Within PBE, a neutral Te vacancy (site 3 of 3) in WZrSeTe3 (P3m1) (24-atom cell) is found to have an electronic density of states near the Fermi level (within about 0.4 eV) of 0.483 states/eV per atom. A (110)-oriented surface of Ge-I (slab thickness 6.0 Å, H-passivated) was studied in rSCAN, where its computed lowest direct bandgap equals 1.771 eV. Within LDA, Cl substituting for P in LiFeP (P4/nmm) (1 in 8) (remark: doubtful: it includes the strain energy of another functional's geometry) is found to have a substitutional energy of 1.1 eV. Within revPBE, the (110) surface of zinc-blende GaSb (F-43m) (13.2 Å film) is found to have an electron affinity (EA) of 4.0 eV. Experiment gives it an electron affinity of 4.06 eV (single crystal, (110) face, photoelectric threshold minus gap). Within PBE, a (100)-oriented surface of TiNiSi2 (No. 31) (film 3.8 angstroms in thickness) is found to have a surface energy of 1.4 J m-2. In6Al2SbAs7 (No. 38) was studied in PBE, where its V/N equals 29 Å³/atom. In3Ga3AsP2Sb3 (No. 6) was studied in PBEsol, where its As–neighbour distance averaged over the 4 closest atoms equals 2.581 angstrom and its P–neighbour distance averaged over the 4 closest atoms equals 2.502 angstrom. AlBNP (No. 156) was studied in WC, where its computed lowest direct bandgap equals 1.248 eV. Within PBEsol, an arsenic dopant on a selenium site in a sheet of NbSe2 (As doping level: 12.5%) (remark: doubtful) is found to have a work function Φ of 5.4 eV. InGa2ScN4 (P-42m) was studied in PBEsol, where its cell length a equals 4.660 angstrom, its cell length c equals 4.798 angstrom, its volumetric mass density equals 5.661 g/cm^3, its average nearest-neighbor distance equals 2.006 angstrom and its In–neighbour distance averaged over the 4 closest atoms equals 2.141 angstrom. Within PBEsol, a neutral arsenic interstitial in Ga2AsSb (No. 156) (supercell of 36 atoms) (remark: doubtful) is found to have a cell spin magnetic moment of 0.239 Bohr magnetons and a largest atomic spin magnetic moment of 0.031 Bohr magnetons. Mo3CrN4 (No. 187) was studied in PET-OMat-S (machine-learned potential), where its formation energy from the elements equals -0.5 eV per atom. A nanosheet of WMoS2Se2 (No. 8) (2-layer-thick film) was studied in HSE06@PBE, where its computed lowest direct bandgap equals 2.008 eV. Experiment gives WMoS2Se2 (alloy, P63/mmc) an optical gap of 1.74 eV (nanostructure, UV-Vis absorbance). A (001)-oriented surface of SnF2 (No. 92) (film 19.3 angstroms in thickness) was studied in RPBE, where its VBM depth below vacuum equals 5.8 eV. Within r2SCAN, a neutral B vacancy in SrB6 (Pm-3m) (56-atom cell) is found to have an avg. 1NN radial relaxation around the defect (+ outward, − inward) of 0.057 angstrom and a largest displacement of a host atom of 0.072 angstrom. Within SCAN, 1T-PdSe2 is found to have an electronic density of states near the Fermi level (within about 0.4 eV) of 0.347 states/eV per atom. Within PBE, NiAl4 (No. 87) is found to have an electronic density of states near the Fermi level (within about 0.2 eV) of 0.408 states/eV per atom. Within SCAN, Si-I is found to have a computed band gap of 0.9 eV. In the lab, it shows a band gap of 1.12 eV (diamond cubic, 300 K, absorptance spectroscopy with Tauc analysis). The (11-20) surface of Ga4P2AsSb (R3m) (10.2 Å film) was studied in PBE, where its surface energy equals 0.5 J m-2. Sr2ZrRuO6 (No. 87) was studied in HSE06, where its largest atomic spin magnetic moment equals 1.563 Bohr magnetons. Within HSE06+D3(BJ), N substituting for O (next to 1 Ge and 2 Si) in GeSiO4 (Cmmm) (1 in 16) (remark: doubtful) is found to have a computed maximum gap around the Fermi energy of 2.986 eV, a cell spin magnetic moment of 1 Bohr magnetons and a largest atomic spin magnetic moment of 0.615 Bohr magnetons. ZrTi2FeNi2 (No. 11) was studied in MACE-MPA-0 (machine-learned potential) (remark: doubtful), where its formation energy from the elements equals -0.4 eV per atom. Within PBEsol, a neutral lithium interstitial in YSc2N3 (No. 12) (24-site supercell, all Δμ = 0 relative to the elemental phases) (remark: doubtful: it includes the strain energy of another functional's geometry) is found to have a ΔEf of 2.1 eV. Within SevenNet-l3i5+D3(BJ) (machine-learned potential), a neutral lithium interstitial in 2H-SnS2 (27-site supercell, μ_S at the S-rich limit) is found to have a ΔEf of -2.1 eV. A neutral magnesium antisite on the titanium site in MgB2TiO6 (No. 148) (supercell of 40 atoms) was studied in PBEsol, where its cell spin magnetic moment equals 2 Bohr magnetons and its largest atomic spin magnetic moment equals 0.117 Bohr magnetons. Within PW91, a nanosheet of Al6Se5S is found to have an electron affinity (EA) of 3.9 eV. A (101)-oriented surface of tetragonal ZrOS (No. 129) (film 9.3 angstroms in thickness) was studied in r2SCAN, where its surface energy equals 1.4 J m-2. A neutral boron interstitial in Ti3CN2 (No. 164) (supercell of 24 atoms) was studied in PBEsol, where its electronic density of states near the Fermi level (within about 0.4 eV) equals 0.336 states/eV per atom. Zn6Al3GaO12 (No. 6) was studied in SevenNet-l3i5 (machine-learned potential), where its compression modulus equals 164 GPa. Within PBE, a neutral vacancy on the molybdenum sublattice in WMoSi4 (No. 12) (supercell of 36 atoms) is found to have an electronic density of states near the Fermi level (within about 0.4 eV) of 0.135 states/eV per atom. Co (No. 225) was studied in AM05, where its computed band gap equals 0.0 eV. Experiment gives it a band gap of 0 eV (A1, metallic, no gap). The (11-20) surface of Hg2SSe (P3m1) (8.5 Å film) was studied in LDA, where its electron affinity (EA) equals 4.9 eV.